DFT results

DFT (LDA) gives zinc-blende NbN [F-43m] a volume of 13 Å³/atom. Experiment gives NbN (Fm-3m) a volume of 10.50 Å³/atom (diffraction).
r2SCAN+D4 gives 3R-GaSe (ε_biax = +1.5% in the (0001) plane) a volume of 25 Å³/atom. In the lab, unstrained GaSe (P63/mmc) shows a volume of 24.13 Å³/atom (diffraction).
DFT-PBE gives Hf2N2O [I4/mmm] a volume of 17 Å³/atom.
PET-MAD-S 1.6 (machine-learned potential) gives Ga2InTl3C3 [P-62m] a volume of 20 Å³/atom.
Tersoff (force field) gives CSi3 [P3m1] (ε_biax = -0.5% in the (0001) plane) a volume of 14 Å³/atom.
GFN1-xTB (tight binding) predicts that AlGa5As6 [P3m1] (ε_biax = -1.2% in the (0001) plane) has a volume of 23 Å³/atom.
PET-OMat-S (machine-learned potential) gives Pt2Si [Pnma] a volume of 15 Å³/atom. As measured, Pt2Si (I4/mmm) has a volume of 15.49 Å³/atom (diffraction).
PBEsol+U predicts that Zn2SeTe [P3m1] (ε_biax = -0.5% in the (11-20) plane) has a volume of 24 Å³/atom.
PBE+D3(BJ) gives HfVSSe3 [P3m1] (uniaxial strain ε = +1% along [11-20]) a volume of 21 Å³/atom.
DFT-PBEsol predicts that AlScBN3 [P-3m1] has a volume of 10 Å³/atom.
DFT (LDA) gives Zr2Mo3N5 [R-3m] a volume of 10 Å³/atom.
DFT-PBEsol predicts that MoHfN [P3m1] has a volume of 13 Å³/atom.